DFT results

PET-OMat-S (machine-learned potential) gives ordered Hf₀.₅Zr₀.₅O₂ (space group P-4m2) (at 4 GPa) a min. optical phonon freq. at Γ (imag. as negative) of 94.66 cm-1. MACE-MPA-0 (machine-learned potential) predicts that HfZrTa2O8 (space group Pm) has a min. optical phonon freq. at Γ (imag. as negative) of 67.55 cm-1. DFT (LDA) predicts that LiH (space group Fm-3m) (+1% uniaxial strain along [111]) has a min. optical phonon freq. at Γ (imag. as negative) of 646.0 cm-1 and an average ε_∞ of 4.984. When unstrained LiH (Fm-3m) is measured, the electronic permittivity is 3.61. PBE+D3(BJ) predicts that zinc blende aluminum arsenide (ε = +4.5% along [001], all other strain components zero) has a min. optical phonon freq. at Γ (imag. as negative) of 339.5 cm-1 and an average ε_∞ of 9.671. Measurements on unstrained AlAs (F-43m) find an electronic permittivity of 8.16. Tersoff (force field) predicts that ordered Si₀.₅Ge₀.₅ (space group P-6m2) (+2.4% biaxial strain parallel to (10-10), zero out-of-plane strain) has a min. optical phonon freq. at Γ (imag. as negative) of 83.62 cm-1. PET-OMat-S (machine-learned potential) gives Al2Cu (space group P-3m1) a min. optical phonon freq. at Γ (imag. as negative) of 105.4 cm-1. DFT-PBEsol predicts that wurtzite zinc selenide (ε_[0001] = +1%, uniaxial) has a min. optical phonon freq. at Γ (imag. as negative) of 52.33 cm-1. SevenNet-0+D3(BJ) (machine-learned potential) gives sodium arsenide (space group Fm-3m) (ε_[110] = -0.5%, uniaxial) a min. optical phonon freq. at Γ (imag. as negative) of 89.30 cm-1. MACE-MPA-0 (machine-learned potential) predicts that ordered Ba₀.₈Ca₀.₂SnO₃ (space group P4/mmm) has a min. optical phonon freq. at Γ (imag. as negative) of -127.0 cm-1. DFT-PBEsol predicts that NaYAsBr (space group P4/mmm) (-1% biaxial strain in the (001) plane) has a min. optical phonon freq. at Γ (imag. as negative) of 62.04 cm-1. PET-OMat-S (machine-learned potential) gives NiCuSn2 (space group P-6m2) a min. optical phonon freq. at Γ (imag. as negative) of 70.55 cm-1. DFT (LDA) gives Al₂NP (space group P3m1) ((10-10) in-plane biaxial strain of -2.25%) a min. optical phonon freq. at Γ (imag. as negative) of 143.0 cm-1.